crystal	symmetry	case	theory	remark	result	experiment
KInMo2O8	#164	-	RS-DDH	-	calculated band gap 7.3 eV	-
CaInBr6	#225	-	GGA-PBEsol	-	density of states within about 0.2 eV of the Fermi level 1.019 states/eV per atom; shear modulus (Hill average) 6.16 GPa; Young's modulus (Hill average) 16.93 GPa; elastic constant C11 56.85 GPa; elastic constant C12 5.53 GPa; elastic constant C44 0.92 GPa	-
HfVPt2Se8	#10	spins alternating (100) planes	r2SCAN+D3(BJ)	-	volume 22 Å³/atom	-
WCrO6	#129	at 10 GPa	CHGNet 0.3.0 (machine-learned potential)	-	volume 13 Å³/atom	-
MnCoSn	#107	-	HISS	-	net magnetic moment 2.0 μB/atom	MnCoSn (Ni2In type, P63/mmc): saturation moment per atom = 0.7 μB
MoGe	Pnma	-	GGA-PBEsol	-	density of states within about 0.2 eV of the Fermi level 0.278 states/eV per atom	-
Li4HF3	Pm-3m	+1.5% uniaxial strain along [111], other dimensions held	GGA-PBEsol	-	mean electron effective mass 1.23 m_e	-
TiMn2Fe5	I4/mmm	at 2.5 GPa	MACE-MPA-0 (machine-learned potential)	-	volume 11 Å³/atom	-
Mg5SSeTe3	#160	-	GGA-PBEsol	-	volume 30 Å³/atom	-
In5AlP4As2	P3m1	-	SevenNet-l3i5 (machine-learned potential)	-	volume 26 Å³/atom	-
TlCuCdS2	#13	-	PET-MAD-S 1.6 (machine-learned potential)	-	shear modulus (Hill average) 8.89 GPa; Young's modulus (Hill average) 23.94 GPa; Poisson's ratio (Hill average) 0.346; longitudinal speed of sound in a polycrystal 2.524 km/s; transverse speed of sound in a polycrystal 1.225 km/s; elastic Debye temperature 140.3 K	-
NaGaS2	#122	on the lattice of AgGaS2	TASK	-	mean electron effective mass 0.75 m_e	-
HfPtAu7	#44	-	r²SCAN	-	formation energy -0.2 eV/atom	-
Be2Zn5S5Se2	#160	-	r²SCAN	-	formation energy -0.9 eV/atom	-
Gd2CN2O2	P-3m1	-0.75% biaxial strain in the (0001) plane	GGA-PBEsol	-	calculated band gap 2.8 eV	-
LuAgMo2O8	#164	at 20 GPa	r²SCAN	-	volume 13 Å³/atom	-
Fe3Sn	#194	-	PBEsol+DMFT	-	largest lasting moment of a d shell in the paramagnet 1.649 μB; largest instantaneous moment of a d shell 2.248 μB; mass enhancement of the quasiparticles 4.316	-
Mn3Au11	#12	-	LDA	-	net magnetic moment 0.9 μB/atom	-
metallic silver	-	-0.75% biaxial strain in the (110) plane	EAM (force field)	-	volume 17 Å³/atom	unstrained Ag (Fm-3m): volume = 17.06 Å³/atom (diffraction)
BaMoSe3	#194	at 4 GPa	HSE06	-	largest spin moment on one atom 1.501 μB	-
RbTlZn2P2	#164	-	GGA-PBEsol	-	hole mass (harmonic mean over directions) 0.186 m_e	-
Cu2HgSiTe3S	#7	-	r²SCAN	-	volume 26 Å³/atom	-
SbTaO4	#36	-	BEEF-vdW	doubtful	hole mass (harmonic mean over directions) 1.776 m_e	-
PbSnO3	C2/m	-	r2SCAN+rVV10	-	volume 15 Å³/atom	PbSnO3 (Fd-3m): volume = 15.39 Å³/atom (diffraction)